First-principles data

[GW (G0W0@r2SCAN)] BaCaSiS4 (P21/m): calculated band gap = 4.5 eV
[hybrid DFT (HSE06)] tetragonal zircon BiVO4 (I4_1/amd): calculated band gap = 3.7 eV
[hybrid DFT (HSE06)] rhombohedral ScIn3S6 (scandium indium sulfide) (R3): calculated band gap = 2.3 eV
[hybrid DFT (HSE06)] trigonal MgZn2S2Te (P3m1), in the CdZn2S2Te lattice: calculated band gap = 1.4 eV
[hybrid DFT (HSE06)] rhombohedral LiSnNO (R3m): calculated band gap = 2.2 eV
[hybrid DFT (HSE06)] orthorhombic Nb5Si (niobium silicide) (Cmmm): calculated band gap = 0.0 eV
[hybrid DFT (HSE06)] rhombohedral ScLiSSe (R3m): calculated band gap = 2.4 eV
[WC] GaIn3N4 (R-3m): calculated band gap = 0.3 eV
[hybrid DFT (HSE06)] monoclinic CdBi2Te2Se2 (C2), in the CdIn2Te2Se2 lattice: calculated band gap = 0.8 eV
[DFT (r2SCAN)] TaPt2SSe5 (P3m1), at 2 GPa: calculated band gap = 0.0 eV
[DFT (r2SCAN)] trigonal Ta2Ti4C3 (tantalum titanium carbide) (P3m1): calculated band gap = 0.0 eV
[DFT (r2SCAN)] trigonal Ga3SbN3As (P3m1), in the Ga3AlN3As lattice: calculated band gap = 0.0 eV
[hybrid DFT (HSE06)] Sb2SSe2 (Pnnm): calculated band gap = 0.0 eV [experiment: Sb2SSe2 (alloy, Pnma): band gap = 1.25 eV (nanostructure, optical absorption)]
[DFT (r2SCAN)] monoclinic CsRb2InBrCl3 (Pm): calculated band gap = 3.7 eV
[hybrid DFT (HSE06)] tetragonal Rb2TaSBr5 (I4mm), in the Cs2TaSBr5 lattice: calculated band gap = 2.9 eV
[HSE12] GaVO4 (C2/m): calculated band gap = 4.4 eV
[DFT-PBEsol] orthorhombic intermetallic TiNbGaAl (Pmmm), +1% isotropic strain within the (100) plane: calculated band gap = 0.0 eV
[PBEsol+DMFT] rhombohedral intermetallic V3Mo3Ni2 (R32): calculated band gap = 0.0 eV
[DFT-PBEsol] tetragonal intermetallic ScPt6Al (P4/mmm): calculated band gap = 0.0 eV
[hybrid DFT (HSE06)] ScTiP2 (P4/mmm): calculated band gap = 0.0 eV
[hybrid DFT (HSE06)] In3AlSb4 (R3m): calculated band gap = 0.6 eV
[HSE03+SOC] tetragonal intermetallic Ta2Nb (I4/mmm): calculated band gap = 0.0 eV
[hybrid DFT (HSE06)] orthorhombic PbSi9 (lead silicide) (Imm2) (remark: doubtful): calculated band gap = 0.3 eV
[hybrid DFT (HSE06)] trigonal BaSi2 (P-3m1), +0.75% biaxial strain in the (10-10) plane: calculated band gap = 0.0 eV [experiment: unstrained BaSi2 (orthorhombic BaSi2 type, Pnma): band gap = 1.3 eV (300 K, indirect)]
[GW (G0W0@r2SCAN)] orthorhombic CaZrO3 (Pnma): calculated band gap = 5.9 eV
[DFT-PBEsol] rhombohedral SrZnO2 (strontium zinc oxide) (R-3m), +2.4% biaxial strain parallel to (0001), zero out-of-plane strain: calculated band gap = 2.3 eV [experiment: SrZnO2 (Pnma): band gap = 3.95 eV (nanostructure, optical absorption edge)]
[hybrid DFT (HSE06)] orthorhombic SrAlGaPo4 (I222): calculated band gap = 0.8 eV
[DFT-PBEsol] hexagonal TiAlC2 (titanium aluminum carbide) (P-6m2): calculated band gap = 0.0 eV
[AM05+U] rhombohedral Cd4PbSTe4 (R3m): calculated band gap = 0.4 eV
[HISS+SOC] Sc2InN3 (Cmcm): calculated band gap = 2.2 eV
[DFT (r2SCAN)] hexagonal intermetallic Sc2ZnAl3 (P6_3/mmc): calculated band gap = 0.0 eV
[DFT-PBEsol] tetragonal GdNbO4 (gadolinium niobium oxide) (I4_1/amd), in the GdVO4 lattice: calculated band gap = 3.8 eV [experiment: GdNbO4 (C2/c): optical gap = 4.93 eV (from a fit that allows for excitons, at an unstated temperature, by diffuse reflectance, on a powder)]